r²SCAN gives magnesium mercury sulfide (MgHg$_{4}$S$_{5}$) (I$\bar{4}$) (-3% uniaxial strain along [110]) an E$_{strain}$ of 2.428 meV/atom and a uniaxial stress (tension positive) of -0.950 GPa. GGA-PBE predicts that K4Na4SiGe3As8 (C2) (-1.2% biaxial strain in the (001) plane) has a longest As–neighbour distance in the first coordination sphere of 2.497 Å and a lattice strain Δd/d$_{0}$ of the (001) planes of 1.251 %. PET-MAD-S 1.6 (machine-learned potential) predicts that zirconium tungsten molybdenum nitride (ZrWMo$_{4}$N$_{6}$) (P3m1) has a B$_{0}$ of 295 GPa. r2SCANh predicts that Sr2TiN2I2 (I4/mmm) has a theoretical minimum direct band gap of 1.243 eV. PET-OMat-S (machine-learned potential) gives Sn$_{4}$GeSi$_{3}$ (R3m) a formation energy per atom of 0.19 eV/atom. In experiments on unstrained PtSe2 (1T bulk, P-3m1), a = 3.727 Å. In experiments on unstrained PtSe2 (P-3m1), the density is 9.53 g/cm³. PBE+D3(BJ) gives 1T-PtSe2 (P-3m1) (-2.25% biaxial strain in the (0001) plane) a lattice constant a of 3.687 Å, a c of 4.984 Å, a ρ of 9.990 g/cm^3, a mean nearest-neighbour distance of 2.509 Å, a minimum first-shell distance around Pt of 2.509 Å and a longest Pt–neighbour distance in the first coordination sphere of 2.509 Å. PET-OMat-S (machine-learned potential) predicts that ThNi5 (P6/mmm) has a lowest optical phonon frequency at Γ (imaginary shown as negative) of 65.45 1/cm. As measured, unstrained CdTeMoO6 (tetragonal, P-421m) has a band gap of 3.59 eV. LDA predicts that CdTeMoO$_{6}$ (P$\bar{4}$2$_{1}$m) (-4.5% biaxial strain in the (001) plane, other dimensions held) has a theoretical VBM–CBM gap of 2.70 eV.